Crystal, Symmetry, Case, Theory, Remark, Result, measured
Ti3Pb, Cmcm, -, DFT-r2SCAN, -, lowest optical phonon at the zone centre (negative if imaginary) 60.92 cm⁻¹, -
HfW2O8, P-3m1, "+1.6% (0001) biaxial strain, out-of-plane dimension fixed", LDA+SOC, -, calculated band gap 3.46 eV, -
Fe3Ni3Ga2, Fmmm, -, HSEsol, doubtful: it relaxed to a cell whose proportions differ from the given one's by over 8%, density of states within about 0.4 eV of the Fermi level 0.302 states/eV per atom; spin polarisation near the Fermi level -20.61 %; largest spin moment on one atom 3.296 μB; energy of mixing from Fe3Ga and Ni3Ga in the Pm-3m structure -43.02 meV/atom, -
Y3ScC2, R-3m, -, HSE12s, -, transverse speed of sound in a polycrystal 3.014 km/s; elastic Debye temperature 357.9 K, -
In4Al2AsSb5, P3m1, -, PET-MAD-S 1.6 (machine-learned potential), -, volume 32.0 Å³/atom, -
SrCu2O2, I41/amd, -1% [001] uniaxial strain, DFT-r2SCAN, -, static dielectric constant 14.3, -
CeHg, Pm-3m, -, HISS, -, calculated band gap 0.00 eV, -
Mg3SnO, Pm-3m, -, DFT (LDA), without LO-TO splitting, highest zone-center phonon 337 cm-1, -
Pb3SiGe4, Amm2, -, AM05, -, density of states within about 0.2 eV of the Fermi level 0.173 states/eV per atom, -
RuIn3, P42/mnm, "+2.4% (110) biaxial strain, out-of-plane dimension fixed", PET-OMat-S (machine-learned potential), -, "energy relative to the unstrained cell 15.06 meV/atom; mean in-plane stress, positive in tension 4.117 GPa", -
8H-ZnS, -, ε_biax = -0.8% in the (11-20) plane, DFT-r2SCAN, -, lattice constant a 3.793 Å; lattice constant c 24.71 Å; density 4.173 g/cm³; mean distance to the nearest neighbour 2.324 Å; shortest distance from Zn to its first shell of neighbours 2.323 Å; longest distance from Zn to its first shell of neighbours 2.330 Å, "unstrained ZnS (8H, P63mc): a = 3.82, c = 24.96 Å; unstrained ZnS (wurtzite, P63mc): density = 4.087 g/cm³ (298 K, artificial, 0.15% Fe total impurity)"
B2 VRu, Pm-3m, ε_biax = -1.5% in the (110) plane, DFT-PBEsol, -, volume 12.9 Å³/atom, unstrained VRu (Pm-3m): volume = 13.37 Å³/atom (diffraction)
HfZr5Al3N3, Cm, -, PET-OMat-S (machine-learned potential), without LO-TO splitting, highest zone-center phonon 511 cm-1, -
ordered Mg0.6Zn0.4O, C2/m, ε_biax = +0.75% in the (010) plane, MACE-MPA-0 (machine-learned potential), -, lowest optical phonon at the zone centre (negative if imaginary) 125.2 cm⁻¹, -
Nb5Zn, P-62m, lattice fixed to that of Zr5Zn, DFT-r2SCAN, without LO-TO splitting, highest zone-center phonon 143 cm-1, -
Rh2PtCu3, Amm2, -, DFT-r2SCAN, -, volume 13.0 Å³/atom, -